First-principles data

Compound	Space group	System	experiment	Functional	Remark	Result
rhombohedral chromium trifluoride (CrF₃)	R3̄c	-	-	HSE06	-	mean atomic volume 12.5 Å3/atom
Li3Mn2SnAs	Imma	-	-	r2SCAN	-	largest local moment 4.02 μB; magnetisation μ0M 0.00 T; ferromagnetic stabilization energy relative to the lowest competing magnetic order -296 meV per magnetic atom
hexagonal Ni₃InH	P6₃/mmc	element: H	-	PBE	-	average hydrogen binding energy Eb 0.33 eV per atom; H-induced volumetric strain with respect to the empty framework 2.9 %; energy above competing phases after complete H removal 30 meV per atom; magnitude of the volume change on inserting all its H 2.9 %; average binding energy per H atom 0.33 eV
CsRbPa2Se6	Amm2	-	-	HSE06	-	computed minimum direct energy gap 2.03 eV
tetragonal FeAlO₂F₂	I4₁md	-	-	r²SCAN+rVV10	-	E_f -2.76 eV per atom
orthorhombic LiNbN₂	Pnma	-	-	r²SCAN+rVV10	-	mean atomic volume 11.7 Å3/atom
tetragonal YFe₂Ge₂	I4/mmm	-	-	r2SCAN	-	largest local moment 2.77 μB; magnetisation μ0M 0.74 T; absolute spin polarisation at the Fermi level 4 %; ferromagnetic stabilization energy relative to the lowest competing magnetic order 33 meV per magnetic atom
LaAlO3	I4/mcm	-	LaAlO3 (Pm-3m): volume = 11.11 Å³/atom (diffraction)	PBE	-	mean atomic volume 11.2 Å3/atom
tetragonal LuCuSb₂	P4/nmm	-	-	r2SCAN	-	calculated density 9.10 g cm⁻³; energy relative to the most stable decomposition products 37 meV per atom; E_coh 3.90 eV per atom; DOS at the Fermi level 0.28 per eV per atom
trigonal Li₃LuSb₂	P3̄m1	-	-	r2SCAN	-	rigidity modulus 37.6 GPa; modulus of elasticity in tension 89 GPa
tetragonal NiSb₂O₄	P4₂/mbc	-	-	r2SCAN	-	largest local moment 1.65 μB; magnetisation μ0M 0.00 T; ferromagnetic stabilization energy relative to the lowest competing magnetic order -11 meV per magnetic atom
monoclinic KGaCr₂O₈	C2/m	-	-	HSE06	-	computed minimum direct energy gap 3.88 eV
Na3PSe2S2	P21212	gap: G0W0, wavelength: 365, thickness: 500	-	r²SCAN with independent particles and G0W0's gap	-	difference in optical absorption threshold between polarizations 0.08 eV; abs. coeff. (365 nm) 0.00 per μm; independent-particle electronic dielectric constant 4.11; Vd 25.0
NaBiS2	C2	-	NaBiS2 (alloy, Fm-3m): band gap = 1.4 eV (nanostructure, optical absorption)	HSE06+D3	-	computed minimum direct energy gap 1.37 eV; calculated density 5.47 g cm⁻³
β-KBiSe₂	-	-	-	r2SCAN	-	total magnetic moment per atom 0.00 μB per atom
orthorhombic K₂NaAlAs₂	Ibam	-	-	r2SCAN	-	mean atomic volume 27.1 Å3/atom
cubic CsZnBr₃	Pm3̄m	-	-	r²SCAN+rVV10	the crystal is unstable	reaction energy for loss of bromine as a solid 1.14 eV per Br atom
monoclinic Rb₂TaSbO₆	C2/m	-	-	PBEsol	-	total magnetic moment per atom 0.00 μB per atom
monoclinic Ni₉O₁₀	C2/m	-	-	r²SCAN+U	-	calculated density 6.36 g cm⁻³; DOS at the Fermi level 0.16 per eV per atom
Sr3Mn3BiP3	Fmmm	-	-	r2SCAN	-	largest local moment 3.65 μB; magnetisation μ0M 0.00 T; ferromagnetic stabilization energy relative to the lowest competing magnetic order -426 meV per magnetic atom
triclinic CSCl₆	P1̄	-	-	r²SCAN+D4	-	mean atomic volume 25.3 Å3/atom
orthorhombic Ta₂SiO₇	F222	-	-	PBE	-	E_f -2.76 eV per atom
orthorhombic cobalt tetrafluoride (CoF₄)	Cmce	-	-	r2SCAN	-	calculated density 3.68 g cm⁻³; energy relative to the most stable decomposition products 11 meV per atom; E_coh 3.45 eV per atom
rhombohedral LuInS₂	R3̄m	-	-	r²SCAN+rVV10	-	total magnetic moment per atom 0.00 μB per atom
vacancy-ordered double perovskite cesium hexaiodoplatinate	-	-	-	r²SCAN+rVV10	-	total magnetic moment per atom 0.00 μB per atom
monoclinic Y₂NCl₃	C2/c	-	-	HSE06	-	computed minimum direct energy gap 4.98 eV; calculated density 3.76 g cm⁻³; energy relative to the most stable decomposition products 7 meV per atom
K2MnF6	Fm-3m	-	density = 2.891 g/cm³ (cubic, K2PtCl6 type, X-ray diffraction)	PBE	-	calculated density 2.79 g cm⁻³; energy relative to the most stable decomposition products -55 meV per atom; E_coh 4.11 eV per atom
tetragonal lutetium oxychloride (LuOCl)	P4/nmm	compare: structure	-	LDA against the same structure	-	LDA energy relative to the lower-energy structure reported for its trial 42 meV per atom
BaCaAl	P63/mmc	-	-	r2SCAN	-	calculated density 3.17 g cm⁻³; energy relative to the most stable decomposition products 123 meV per atom; E_coh 2.64 eV per atom; DOS at the Fermi level 1.24 per eV per atom
tetragonal Mn₂VF₆	P4₂/mnm	-	-	r2SCAN	-	calculated density 3.94 g cm⁻³; E_coh 4.76 eV per atom
tetragonal NaRu₂P₂	I4/mmm	ISPIN = 1	-	r2SCAN	-	mean atomic volume 15.5 Å3/atom
BaSiOTeSe	P212121	-	-	HSE06+D3	-	mean atomic volume 25.2 Å3/atom